Simulation summary

6H-GeC (space group P63mc, hexagonal), neutral Ge self-interstitial (Ge_i), carbon-rich, 36 atoms/cell by rev-vdW-DF2 (remark: doubtful: it includes the strain energy of another functional's geometry) => E_f 7.33 eV
ZnO(10-10) surface, 5.7 Å slab by DFT (PBE) => electron affinity (EA) 4.55 eV [experiment: electron affinity 4.6 eV (single crystal, (10-10) face, sputtered and annealed, extrapolated to time zero after annealing, ARUPS)]
hcp Pb (space group P63/mmc, hexagonal) by DFT (PBEsol) => lattice parameter a 3.440 Å, c-axis length 5.854 Å, mass density 11.47 g/cc, ⟨dNN⟩ 3.440 Å, minimum interatomic distance 3.440 Å [experiment: a = 3.48, c = 5.59 Å (diffraction); Pb (Fm-3m): density 11.34 g/cm³ (at STP)]
zinc-blende AlN(110) surface, 9.3 Å slab by DFT (r2SCAN) => electron affinity (EA) 2.68 eV [experiment: AlN (wurtzite, P63mc): electron affinity 1.9 eV (298 K)]
trigonal SnGeSi (space group P-3m1, trigonal) by SCAN (remark: doubtful) => average DOS within approximately ±0.4 eV of the Fermi level 0.059 states/eV per atom
monoclinic NbMnSi2(001) surface (space group P21, monoclinic), 14.3 Å slab by DFT (r2SCAN) (remark: doubtful: it includes the strain energy of another functional's geometry) => γ_surf 2.15 J m-2
PtNi, (110)-cut slab, thickness ≈ 8 Å, indexed as {100} in the underlying cubic cell, Au substituted for the outermost Pt by DFT (PBEsol) => average DOS within approximately ±0.2 eV of the Fermi level 1.446 states/eV per atom, spin polarization P close to the Fermi level -59.27 %, highest spin magnetic moment among all atomic sites 0.678 Bohr magnetons
monoclinic GaAlIn2As3Sb (space group Pm, monoclinic) by DFT (PBEsol) => lattice parameter a 6.910 Å, cell parameter along the b axis 4.210 Å, c-axis length 7.356 Å
hexagonal Ga2Sr (space group P6/mmm, hexagonal) by MS2 => average DOS within approximately ±0.4 eV of the Fermi level 0.437 states/eV per atom
cubic IrCo3 (space group Pm-3m, cubic) by DFT (PBEsol) => mass density 13.70 g/cc, ⟨dNN⟩ 2.510 Å, lattice parameter a 3.550 Å, average distance from Ir to its 12 nearest neighbors 2.510 Å, average distance from Co to its 12 nearest neighbors 2.510 Å
L12 MnNi3(111) surface, 4.0 Å slab by DFT (PBEsol) => average DOS within approximately ±0.2 eV of the Fermi level 1.164 states/eV per atom, spin polarization P close to the Fermi level -55.00 %, highest spin magnetic moment among all atomic sites 3.470 Bohr magnetons
trigonal MoWTaN3 (space group P3m1, trigonal), neutral missing W atom (V_W), 24-atom supercell by DFT (PBEsol) => average DOS within approximately ±0.4 eV of the Fermi level 0.270 states/eV per atom
α-quartz GeO2(0001) surface (space group P3221, trigonal), 7.6 Å slab by DFT (PBE) (remark: doubtful: it includes the strain energy of another functional's geometry) => γ_surf 0.84 J m-2
orthorhombic Ni2GeSi(110) surface (space group Pmm2, orthorhombic), 6.9 Å slab by SevenNet-l3i5 (machine-learned potential) => γ_surf 0.65 J m-2
trigonal Ti3CN2 (space group P-3m1, trigonal), neutral missing C atom (V_C), pure-element reservoirs, 24-atom supercell by r2SCAN+D3(BJ) => E_f 1.54 eV
rhombohedral AlIn3O6 (space group R3, rhombohedral) by DFT (PBEsol) => mass density 6.710 g/cc, ⟨dNN⟩ 1.996 Å, lattice parameter a 5.337 Å, c-axis length 14.07 Å, average distance from In to its 6 nearest neighbors 2.194 Å
Ba3SrSc2Nb2O12 (space group P4mm) by PBEsol0 => calculated electronic band gap 2.64 eV
hexagonal Ga3Ti2Hf3 (space group P63/mcm, hexagonal), neutral missing Ti atom (V_Ti), pure-element reservoirs, 32-atom supercell by DFT-LDA => E_f 3.02 eV
TaSnSe4 (space group C2/m), sheet, 2 layers by PBE+D3(BJ) => E_vac − EF 5.30 eV
MgSnO2, two-dimensional (2D) nanosheet by hybrid DFT (HSE06) (remark: doubtful) => electron affinity (EA) 2.88 eV
tetragonal HfO2 (space group P42/nmc, tetragonal) by DFT (PBEsol) => calculated electronic band gap 4.53 eV [experiment: HfO2 (monoclinic, P21/c): band gap 5.7 eV]
trigonal SnO2(0001) surface (space group P3121, trigonal), 10.4 Å slab by HSE06@PBE => calculated electronic band gap 3.39 eV [experiment: bulk SnO2 (tetragonal): band gap 3.6 eV (bulk value)]
rhombohedral Ni2LaSi (space group R-3m, rhombohedral), neutral missing Si atom (V_Si), pure-element reservoirs, 32-atom supercell by DFT (r2SCAN) => E_f 3.64 eV
tetragonal Fe2BaPAs(100) surface (space group I4mm, tetragonal), 7.8 Å slab by SevenNet-l3i5 (machine-learned potential) => γ_surf 0.89 J m-2